First-principles data

Calculations on the (110) facet of B2 CoAl [#221] (7.9 Å thin film) with MEAM (force field) yield a surface energy of 1.79 J/m2.
With LAK, we obtain for rock-salt InN [Fm-3m] a shear modulus (Hill average) of 96.97 GPa, a Young's modulus (Hill average) of 243.5 GPa, an elastic constant C11 of 248.9 GPa, an elastic constant C12 of 124.5 GPa, an elastic constant C44 of 130.6 GPa and a Poisson's ratio (Hill average) of 0.255.
Calculations on InAl3Ga2N6 [Cm] with HSE06@PBE yield a calculated band gap of 3.33 eV.
With AM05, we obtain for the (10-10) surface of TiMoN2 [P-3m1] (4.9 Å film) a work function of 3.97 eV.
With DFT (PBEsol), we obtain for a tin-on-indium substitution (SnIn) (site 3 of 4) in In4P3As [#160] (1 in every 16 substituted) a lattice constant a of 4.213 Å, a lattice constant c of 41.13 Å, a mean distance from the doped site to its 4 nearest neighbours of 2.578 Å and a change in volume per atom of 1.019 %.
With PBE+rVV10L, we obtain for the (10-10) surface of hcp Ru [P63/mmc] (7.0 Å film) a calculated band gap of 0.00 eV. In the lab, bulk Ru (P63/mmc) shows a band gap of 0 eV (a metal, no gap).
With DFT-LDA, we obtain for an isolated sheet of WSSe [#8] (1 ML) a calculated band gap of 1.76 eV. In the lab, WSSe (P3m1) shows an optical gap of 1.84 eV (film, 1 layer, photoluminescence band centre).
With DFT (PBEsol), we obtain for Sn substituting for Bi (site 2 of 3) in a sheet of Bi3SbTe6 (1 in 6) (remark: doubtful: the moment doesn't fit the electron count, so bands are partly filled on this k-mesh) a net spin moment of the cell of 0.777 μB and a largest spin moment on one atom of 0.083 μB.